Calculations on a neutral Na interstitial (Na_i) in Na2ClBr (space group No. 166) (supercell of 28 atoms) with DFT (PBE) yield a calculated widest gap near the Fermi level of 4.067 eV and a calculated gap between filled and empty levels of 0.000 eV.
With DFT (r2SCAN), we obtain for a neutral Al-site vacancy (VAl) (site 2 of 2) in LuGaAl2O6 (space group No. 146) (supercell of 40 atoms) a calculated widest gap near the Fermi level of 4.189 eV and a calculated gap between filled and empty levels of 0.665 eV.
With revTPSS, we obtain for N on the O site (NO) (next to 2 Hf) in GeHf2O6 (space group No. 21) (16.7% N substitution) a calculated widest gap near the Fermi level of 2.763 eV and a calculated gap between filled and empty levels of 0.547 eV.
Calculations on In on the Pb site (InPb) (site 1 of 4) in Pb6S5Se (space group No. 10) (1 in every 12 substituted) with DFT (r2SCAN) yield a calculated widest gap near the Fermi level of 0.573 eV and a calculated gap between filled and empty levels of 0.000 eV.
With DFT (PBE), we obtain for N on the O site (NO) (site 1 of 3) in GeSi3O8 (space group No. 12) (1 in every 24 substituted) a calculated widest gap near the Fermi level of 2.972 eV and a calculated gap between filled and empty levels of 0.816 eV.
Calculations on low quartz (SiO2) with HSE06@PBE yield a calculated widest gap near the Fermi level of 7.705 eV and a calculated gap between filled and empty levels of 7.705 eV. Experiment gives SiO2 (P3121) a band gap of 9.0 eV (quartz, approximate).
With HSE06@PBE, we obtain for In3Al2P2As3 (space group No. 8) a calculated widest gap near the Fermi level of 0.916 eV and a calculated gap between filled and empty levels of 0.916 eV.
With vdW-DF-C09, we obtain for antifluorite Mg2Ge (space group No. 225) a calculated widest gap near the Fermi level of 0.365 eV and a calculated gap between filled and empty levels of 0.365 eV. Measurements on it find a band gap of 0.54 eV (antifluorite, 298 K).
Calculations on InAlSn2O6 (space group No. 146) with DFT (PBEsol) yield a calculated widest gap near the Fermi level of 1.151 eV and a calculated gap between filled and empty levels of 1.151 eV.
With hybrid DFT (HSE06), we obtain for a neutral O vacancy (next to 1 Zr) in Pb2ZrTiO6 (space group I4mm) (30-atom cell) a calculated widest gap near the Fermi level of 1.420 eV and a calculated gap between filled and empty levels of 0.550 eV.
With HSE06@PBE, we obtain for Sn4Ge4Se7Te (space group Pm) a calculated widest gap near the Fermi level of 1.077 eV and a calculated gap between filled and empty levels of 1.077 eV.
Calculations on Y3ScO6 (space group No. 156) with HSEsol yield a calculated widest gap near the Fermi level of 5.330 eV and a calculated gap between filled and empty levels of 5.330 eV.
Calculations on Mo substituting for W in WSeTe (space group P63mc) (under -1.5% of biaxial strain in the (0001) plane, 1 in 8) with r2SCAN+rVV10 yield a calculated widest gap near the Fermi level of 0.822 eV and a calculated gap between filled and empty levels of 0.822 eV.
Calculations on Hg substituting for Ag (site 1 of 4) in Ag2BiO3 (space group Pc) (1 in 8) with revPBE yield a calculated widest gap near the Fermi level of 0.855 eV and a calculated gap between filled and empty levels of 0.000 eV. As measured, undoped Ag2BiO3 (orthorhombic Pnn2) has a band gap of 1.25 eV (ceramic, spectroscopic ellipsometry).
With DFT (PBE), we obtain for Ta on the Mo site (TaMo) (site 2 of 4) in Mo4Se5S3 (space group No. 8) (1 in every 8 substituted) a calculated widest gap near the Fermi level of 0.459 eV and a calculated gap between filled and empty levels of 0.000 eV.
With DFT (LDA), we obtain for Mg2ZnO3 (space group No. 164) a calculated widest gap near the Fermi level of 2.725 eV and a calculated gap between filled and empty levels of 2.725 eV.